Computed values

We ran HSE03 on the (001) Sc2TiO5 surface (space group Cmcm) (20.0 Å thick layer) and found that its electron affinity χ is 3.53 eV.

We ran HSE12s on the (100) BaVAs2O8 surface (space group C2/m) (8.2 Å thick layer) (remark: doubtful: this k-mesh is coarse for a metal) and found that its electron affinity χ is 5.52 eV.

We ran MS2 on the (100) Li2BaAs2 surface (space group I4/mmm) (13.5 Å thick layer) and found that its electron affinity χ is 2.24 eV.

When the (100) Ge2STe surface (space group P21/m) (11.5 Å thick layer) is calculated with DFT-HSE06, the electron affinity χ is 3.40 eV.

We ran r²SCAN+rVV10 on Cl substituting for O (next to 2 Mn and 1 Pd) in a sheet of MnPdO4 (1 in 24) (remark: not the ground state; doubtful) and found that its electron affinity χ is 6.27 eV.

When the (11-20) surface of MgCd4Se2Te3 (space group R3m) (4.5 Å film) is calculated with DFT (LDA), the electron affinity χ is 3.47 eV.

We ran DFT-HSE06 on the (11-20) surface of Pb2SnSTe2 (space group P3m1) (6.6 Å film) and found that its electron affinity χ is 3.81 eV.

When the (010) Pb4SnS3Se2 surface (space group Cm) (8.4 Å thick layer) is calculated with DFT-PBEsol, the electron affinity χ is 3.49 eV.

When the (110) InAlP2 surface (space group I-42d) (6.0 Å thick layer) is calculated with DFT-HSE06, the electron affinity χ is 4.55 eV.

We ran DFT-PBEsol on a slab model of the (010) surface of TlF (thallium fluoride) (film thickness ~9 Å) and found that its electron affinity χ is 2.76 eV.

When a 2D sheet of InGaSTe (space group P-3m1) (number of layers: 2) is calculated with r²SCAN+rVV10, the electron affinity χ is 4.48 eV.

When the (010) RhSbO4 surface (space group P21/c) (6.9 Å thick layer) is calculated with DFT-PBEsol, the electron affinity χ is 6.04 eV.

We ran HSEsol on the (100) surface of AcZnAsO (space group P4/nmm) (6.2 Å film) and found that its electron affinity χ is 2.65 eV.

We ran DFT-PBEsol on a slab model of the (100) surface of SrO2 (strontium peroxide) (thickness ≈ 10 Å, Se substituted for the outermost O) and found that its electron affinity χ is 3.66 eV.

We ran TASK on the (001) FeSeS surface (space group P213) (11.0 Å thick layer) and found that its electron affinity χ is 3.70 eV.

We ran DFT-PBEsol on the (11-20) YGaSe2 surface (space group R-3m) (6.0 Å thick layer) and found that its electron affinity χ is 3.73 eV.

We ran DFT-PBEsol on the (100) surface of BeCdSe2 (space group Pna21) (13.5 Å film) and found that its electron affinity χ is 3.91 eV.

When the (010) In4AlP2As3 surface (space group Cm) (4.2 Å thick layer) is calculated with DFT-r2SCAN, the electron affinity χ is 3.53 eV.

We ran DFT-PBEsol on a slab model of the (101) surface of Ca3W2N6 (film thickness ~8 Å, plane indexed on the ordered lattice) and found that its electron affinity χ is 3.43 eV.

We ran DFT-PBEsol on the (10-10) surface of Na6OTe2 (space group P-3m1) (5.9 Å film) and found that its electron affinity χ is 3.71 eV.

We ran DFT-HSE06 on the (110) Mg2SeTe surface (space group P4/mmm) (14.3 Å thick layer) and found that its electron affinity χ is 3.84 eV.

We ran DFT-HSE06 on the (100) CaSnS2 surface (space group P4/nmm) (8.1 Å thick layer) and found that its electron affinity χ is 3.08 eV.

As measured, InSe (layered, R3m) has an electron affinity of 4.45 eV (few layers). We ran HSE06@PBE on a 2D sheet of β-indium monoselenide (1L nanosheet) and found that its electron affinity χ is 4.09 eV.

When the (11-20) Pb2CGe surface (space group R3m) (4.0 Å thick layer) is calculated with DFT-r2SCAN, the electron affinity χ is 3.98 eV.

We ran DFT-r2SCAN on the (010) RbC surface (space group Pnma) (9.4 Å thick layer) and found that its electron affinity χ is 0.41 eV.

When the (110) B2CS surface (space group I-42d) (7.3 Å thick layer) is calculated with DFT-PBEsol, the electron affinity χ is 4.43 eV.

When a sheet of WMo2Se3Te3 (space group Cm) (2 layers) is calculated with r²SCAN+rVV10 (remark: doubtful), the electron affinity χ is 3.58 eV.

When the (100) Cu2SiS3 surface (space group Cmc21) (5.4 Å thick layer) is calculated with HSEsol, the electron affinity χ is 3.33 eV.

We ran DFT-r2SCAN on the (110) Cu2CdSiS2Se2 surface (space group Fmm2) (11.1 Å thick layer) and found that its electron affinity χ is 4.84 eV.

We ran r²SCAN+D3(BJ) on a 2D sheet of MgB2F8 (space group C2/m) (number of layers: 2) and found that its electron affinity χ is 1.88 eV.

We ran HLE17 on the (110) surface of NaCuC2 (space group P4/mmm) (10.5 Å film) and found that its electron affinity χ is 3.80 eV.

We ran DFT-HSE06 on the (010) surface of InTiF5 (space group Imm2) (4.5 Å film) and found that its electron affinity χ is 4.49 eV.